First-principles data

Task: estimate the optB86b-vdW result for B3 BeS.
Answer: atomic volume 14.4 Å3/atom

Q: What does r2SCAN+SOC give for CuGe2HfPd (No. 119)?
A: The atomic volume is 15.9 Å3/atom.

Task: estimate the optPBE-vdW result for Al2SSe3Tl2 (No. 156) ((0001) plane strained biaxially by -3%).
Answer: atomic volume 22.9 Å3/atom

Experimentally, Si2Ta (P6422) at ambient pressure has a volume of 14.47 Å³/atom (diffraction).
Task: estimate the DFT-HSE06 result for hexagonal Si2Ta (at 10 GPa).
Answer: atomic volume 13.7 Å3/atom

In experiments on RuSb2 (Pnnm), the volume is 21.05 Å³/atom (diffraction).
Task: estimate the DFT-r2SCAN result for marcasite-type RuSb2.
Answer: atomic volume 21.5 Å3/atom

Task: estimate the DFT-PBEsol result for AsGaN3Sc3 (No. 156).
Answer: atomic volume 15.8 Å3/atom

Q: What does r2SCAN+SOC give for CoIrMo2Ru2Si6 (No. 42)?
A: The atomic volume is 15.1 Å3/atom.

Task: estimate the rSCAN result for CsRb2At3 (P-3m1) (-0.5% biaxial strain in the (0001) plane).
Answer: atomic volume 57.3 Å3/atom

Q: What does LAK give for B2GaP3 (No. 156) (at 16 GPa)?
A: The atomic volume is 13.2 Å3/atom.

Task: estimate the SevenNet-0+D3(BJ) (machine-learned potential) result for Br4I2NbO2Ta (No. 8).
Answer: atomic volume 27.4 Å3/atom

As measured, unstrained AgO3Ta (R3c) has a volume of 12.10 Å³/atom (diffraction).
Task: estimate the DFT-r2SCAN result for AgO3Ta (No. 12) ((010) plane strained biaxially by -0.8%).
Answer: atomic volume 14.2 Å3/atom

Task: estimate the DFT (LDA) result for AlInO3 (No. 160) (at 6 GPa).
Answer: atomic volume 10.3 Å3/atom

Q: What does PET-OMAD-S (machine-learned potential) give for Ge2HfTaV2 (No. 99)?
A: The atomic volume is 15.5 Å3/atom.

Task: estimate the DFT-PBEsol result for CaS2 (Cmcm).
Answer: atomic volume 23.4 Å3/atom

Q: What does DFT (LDA) give for GeHf2Nb2Si (No. 99)?
A: The atomic volume is 17.1 Å3/atom.

In experiments on unstrained N4Zr3 (I-43d), the volume is 10.94 Å³/atom (diffraction).
Q: What does DFT-r2SCAN give for cubic N4Zr3 ((001) plane strained biaxially by +2%)?
A: The atomic volume is 11.4 Å3/atom.

Q: What does PET-MAD-S 1.6+D3(BJ) (machine-learned potential) give for HNbSe2 (No. 160)?
A: The atomic volume is 16.6 Å3/atom.

Q: What does r2SCAN+D3(BJ)-ATM give for KZnSO4F (C2/c)?
A: The atomic volume is 12.9 Å3/atom.

Task: estimate the HISS result for In2Sc2TiZr (No. 164).
Answer: atomic volume 21.8 Å3/atom

Q: What does optB88-vdW give for Ca3Ge2SnTe6 (No. 1)?
A: The atomic volume is 32.2 Å3/atom.

Task: estimate the DFT-r2SCAN result for Hg3ZnSeTe3 (Pm).
Answer: atomic volume 32.2 Å3/atom

Task: estimate the HSE06+D3(BJ) result for In2Ga6Se7S (P3m1) (+0.5% biaxial strain in the (0001) plane).
Answer: atomic volume 24.5 Å3/atom

Q: What does DFT-r2SCAN give for NiPSi (No. 216)?
A: The atomic volume is 13.6 Å3/atom.

Q: What does r2SCAN0 give for RhSSc (No. 216)?
A: The atomic volume is 16.8 Å3/atom.